crystal; space group; functional; result; experimental value
RbI; P63/mmc; DFT-LDA; volume per atom 44.9 Å^3/atom; RbI (Fm-3m): volume 49.21 Å³/atom (diffraction)
ScBiO4; Cmmm; DFT-LDA; formation energy per atom -2.26 eV/atom; -